Simulation summary

[DFT-r2SCAN] rhombohedral GeS (germanium monosulfide) [R3m, #160], +1.5% (0001) biaxial strain, out-of-plane dimension fixed (remark: doubtful: it relaxed to a cell whose proportions differ from the given one's by over 8%): calculated minimum vertical band gap = 0.822 eV; vs expt.: unstrained GeS (Pnma): smallest direct gap = 1.7 eV (single crystal, 20 K, photoreflectance)
[PET-OMat-S (machine-learned potential)] rhombohedral Ag₆O₈SiW [R3, #146]: modulus of rigidity (Hill average) = 11.48 GPa, VRH Young's modulus = 31.87 GPa, single-crystal elastic constant C11 = 56.67 GPa, single-crystal elastic constant C12 = 33.19 GPa, single-crystal elastic constant C13 = 49.39 GPa, single-crystal elastic constant C33 = 80.74 GPa
[PBE+D3(BJ)] HfTiSn3S5Se5 [P3m1], -2.25% biaxial strain in the (0001) plane: a-axis lattice constant = 3.600 Å, c-axis length = 29.80 Å, density = 5.648 g/cc, average distance from each atom to its closest neighbor = 2.581 Å, minimum distance from Se to its nearest neighbors = 2.659 Å, distance from selenium to the furthest atom in its first coordination sphere = 2.672 Å
[DFT-PBE] Sn3ZnO4, sheet, +4.5% biaxial strain in its plane: CBM effective mass = 0.49 mₑ
[SCAN] rock-salt SnTe [Fm-3m]: modulus of rigidity (Hill average) = 28.62 GPa, VRH Young's modulus = 70.37 GPa, single-crystal elastic constant C11 = 125.8 GPa, single-crystal elastic constant C12 = 2.10 GPa, single-crystal elastic constant C44 = 16.09 GPa, Hill-averaged Poisson ratio = 0.229; vs expt.: shear modulus = 20.8 GPa (isotropic average of measured elastic constants), Young's modulus = 51.2 GPa (ultrasonic pulse echo), C11 = 112.5 GPa (298 K), C12 = 2.1 GPa (298 K), C44 = 11.72 GPa (298 K), Poisson's ratio = 0.267 (isotropic average of measured elastic constants)
[DFT-PBE] tetragonal La₂MoSbSe₂ [P-4m2, #115], 1 GPa: a-axis lattice constant = 4.048 Å, c-axis length = 9.598 Å, density = 6.900 g/cc, average distance from each atom to its closest neighbor = 2.944 Å, minimum distance from Sb to its nearest neighbors = 2.862 Å, distance from antimony to the furthest atom in its first coordination sphere = 2.862 Å
[optB88-vdW] C15 Fe₂Zr, under uniaxial strain of -2.25% in the [110] direction, other dimensions fixed: density of electronic states g(E) within roughly 0.2 eV on either side of the Fermi level = 1.135 states/eV per atom, spin polarisation near the Fermi level = -17.80 %, highest spin magnetic moment among all atomic sites = 1.570 μB; vs expt.: unstrained Fe2Zr (MgCu2 type, Fd-3m): ordered moment = 1.56 μB (for Fe)
[DFT (LDA)] monoclinic ordered GeS₀.₂₅Se₀.₇₅ [Pm, #6]: CBM effective mass = 0.19 mₑ
[r2SCAN+rVV10] NaMgF3 [Pm-3m]: volume = 11.6 Å³/atom; vs expt.: NaMgF3 (Pnma): volume = 11.31 Å³/atom (diffraction)
[HSEsol] hexagonal NbS₄V [P-6m2, #187]: calculated VBM–CBM gap = 0.00 eV
[PET-OMat-S (machine-learned potential)] tetragonal Co₂NiRh [P4/mmm, #123]: single-crystal elastic constant C44 = 139.1 GPa, Hill-averaged Poisson ratio = 0.184, longitudinal wave velocity of the polycrystalline aggregate = 5.076 km s⁻¹, isotropic aggregate VS = 3.157 km s⁻¹, elastic Debye temperature θD = 455.7 K
[DFT-PBEsol] monoclinic ordered W₀.₅Mo₀.₅Ge₀.₅Si₁.₅ [Cm, #8], uniaxial [100] strain of +4.5%: distance from germanium to the furthest atom in its first coordination sphere = 2.732 Å, average transverse strain = -0.726 %
[DFT-PBE] CsCl-type RuSc: volume = 16.6 Å³/atom; vs expt.: volume = 16.43 Å³/atom (diffraction)
[DFT-PBEsol] rhombohedral ordered Sc₀.₅Ga₀.₅N [R-3m, #166], (0001) in-plane biaxial strain of -0.5%: a-axis lattice constant = 3.090 Å, c-axis length = 14.79 Å, density = 5.815 g/cc, average distance from each atom to its closest neighbor = 2.155 Å, minimum distance from Sc to its nearest neighbors = 2.195 Å, distance from scandium to the furthest atom in its first coordination sphere = 2.195 Å
[DFT-PBE] orthorhombic ordered Hf₀.₇₅Zr₀.₂₅O₂ [Pmm2, #25], (100) in-plane biaxial strain of +1.2%: CBM effective mass = 1.09 mₑ
[DFT-r2SCAN] half-Heusler HfNiSi, +3% (001) biaxial strain, out-of-plane dimension fixed: hole effective mass (harmonic mean over directions) = 0.528 mₑ
[DFT-PBE] tetragonal Al₂HfO₆Pb [P4/mmm, #123]: CBM effective mass = 0.50 mₑ
[DFT-PBE] wurtzite CdSe [P63mc], -1.5% uniaxial strain along [11-20] (remark: without LO-TO splitting): highest Γ-point phonon frequency = 175 cm^-1
[DFT-PBEsol] tetragonal Ruddlesden–Popper La4310, (001) in-plane biaxial strain of -0.8%: a-axis lattice constant = 3.764 Å, c-axis length = 27.71 Å, density = 7.544 g/cc, average distance from each atom to its closest neighbor = 2.062 Å, minimum distance from La to its nearest neighbors = 2.389 Å, distance from lanthanum to the furthest atom in its first coordination sphere = 2.740 Å; vs expt.: unstrained La4Ni3O10 (Fmmm): density = 7.16 g/cm³ (powder, 298 K, from literature cell parameters, X-ray density); unstrained La4Ni3O10 (I4/mmm): a = 3.843, c = 27.942 Å (single crystal, 301.15 K, single-crystal X-ray diffraction)
[DFT (LDA)] orthorhombic C₄NbSi₃ [Cmmm, #65]: density of electronic states g(E) within roughly 0.2 eV on either side of the Fermi level = 0.220 states/eV per atom
[PBE+U] Ca2CoTe3O9 [P-1]: net magnetization = 0.00 Bohr magnetons per atom
[DFT-PBEsol] thortveitite-type magnesium pyroarsenate [C2/m, #12]: volume = 11.9 Å³/atom; vs expt.: volume = 11.77 Å³/atom (diffraction)
[DFT-PBEsol] monoclinic Co₈Fe₃Pd [P2/m, #10], (010) in-plane biaxial strain of -1%: density of electronic states g(E) within roughly 0.4 eV on either side of the Fermi level = 1.112 states/eV per atom, spin polarisation near the Fermi level = -42.79 %, highest spin magnetic moment among all atomic sites = 2.603 μB, strain energy = 1.848 meV atom⁻¹, mean biaxial stress (tension positive) = -2.642 GPa
[DFT-r2SCAN] triclinic Al₄Co₂CuPt [P1, #1]: a-axis lattice constant = 4.668 Å, b-axis length = 4.681 Å, c-axis length = 4.689 Å, density = 7.851 g/cc, average distance from each atom to its closest neighbor = 2.409 Å, minimum distance from Pt to its nearest neighbors = 2.483 Å
[DFT-PBE] cubic ordered Zr₀.₂₅Ti₀.₇₅N [Pm-3m, #221]: density of electronic states g(E) within roughly 0.2 eV on either side of the Fermi level = 0.417 states/eV per atom
[DFT-r2SCAN] Cu2As2O7 [C2/m] (remark: not the ground state): net magnetization = 0.18 Bohr magnetons per atom
[PET-MAD-S 1.6 (machine-learned potential)] rhombohedral Al₇AsP₆ [R3m, #160]: volume = 20.8 Å³/atom
[DFT-PBE] trigonal Bi₂Se [P-3m1, #164], (10-10) in-plane biaxial strain of +3%: mean biaxial stress (tension positive) = 1.443 GPa
[PBE+U] MnInF5 [Cmcm]: highest spin magnetic moment among all atomic sites = 4.680 μB
[DFT (LDA)] Ge2Sb2Te5 [Cm], -2% biaxial strain in the (001) plane: calculated VBM–CBM gap = 0.00 eV; vs expt.: unstrained Ge2Sb2Te5 (amorphous): optical gap = 0.7 eV (approximate)
[DFT-PBEsol] tetragonal MnNiSb [I-4m2, #119], lattice fixed to that of CuMnSb: density of electronic states g(E) within roughly 0.4 eV on either side of the Fermi level = 0.565 states/eV per atom, highest spin magnetic moment among all atomic sites = 3.743 μB; vs expt.: unstrained MnNiSb (half-Heusler, F-43m): ordered moment = 3.85 μB (for Mn, spin moment only, XMCD sum rules)
[DFT-PBE] MnFe2Co [P3m1]: a-axis lattice constant = 2.470 Å, c-axis length = 7.908 Å, density = 8.965 g/cc, average distance from each atom to its closest neighbor = 2.417 Å